DFT results

formula	space group	case	theory	result	expt.
orthorhombic Au$_{2}$CaP$_{4}$	Fddd	-	r²SCAN	calculated density 6.13 g/cm3; formation energy ΔE$_{cp}$ relative to the most competing phases 75 meV atom⁻¹; crystal binding energy relative to isolated atoms 3.65 eV per atom	-
hexagonal ordered Sc$_{1.5}$In$_{0.5}$N	P6$_{3}$/mmc	C$_{\mathrm{i}}$ defect	r²SCAN	binding energy E$_{b}$ of one inserted C atom -2.34 eV; excess volume of the cell with one added C atom over the pristine cell 4.8 Å³; M$_{tot}$(host cell + one C atom) − M$_{tot}$(host cell) 0.00 μ_B	-
hexagonal BaAlBO$_{3}$F$_{2}$	P-62c	-	HSE06	calculated smallest direct band-gap energy E$_{g}$,dir 8.40 eV; bandgap calculated with spin–orbit coupling (SOC) 8.29 eV	optical gap = 7.52 eV (UV absorption edge)
CuBe2GaS4	I-42m	-	PBE0	magnetic moment per atom 0.0 μB/atom	-